First-principles data

r2SCAN+U run on BaNiO2 (P4/nmm) finished: average volume per atom = 14.8 Å³ per atom; vs measured: BaNiO2 (Cmcm): volume 15.58 Å³/atom (diffraction)
r2SCAN+rVV10 run on YMoSbO7 (C2/c) finished: E_f = -2.40 eV atom⁻¹